Simulation summary

Calculations on CoPtGa₂O₆ in No. 54 with r²SCAN+U yield a volume of 10 A^3/atom. Calculations on HfWO₄ in No. 14 with DFT-r2SCAN yield a volume of 12 A^3/atom. Calculations on BaSr₂Tc₂O₇ in No. 139 with DFT-HSE06 yield a volume of 14 A^3/atom. Calculations on ZrMo₂N₄ in No. 60 with DFT-r2SCAN yield a volume of 11 A^3/atom. With DFT-r2SCAN, we obtain for PdAgGa2 in Amm2 a volume of 16 A^3/atom. With r²SCAN+U, we obtain for Fe3O4 in R-3 a volume of 14 A^3/atom. In experiments on Fe3O4 (Fd-3m), the volume is 10.56 Å³/atom (diffraction). With DFT-r2SCAN, we obtain for Fe₂Ga₃Al₅ in No. 59 a volume of 15 A^3/atom. Calculations on AgSiTe₂ in No. 2 with r²SCAN+rVV10 yield a volume of 30 A^3/atom.